Simulation summary

## bridgmanite (MgO3Si) (Pnma, no. 62)
LDA results
density: 4.183 g/cm³
mean distance to the nearest neighbour: 1.823 Å
lattice constant a: 4.903 Å
lattice constant b: 6.855 Å
lattice constant c: 4.743 Å
shortest distance from Mg to another atom: 2.001 Å
measured: density 4.108 g/cm³ (orthorhombic perovskite, single crystal, 298 K), a = 4.931, b = 6.899, c = 4.778 Å (diffraction, on the paper's own axes)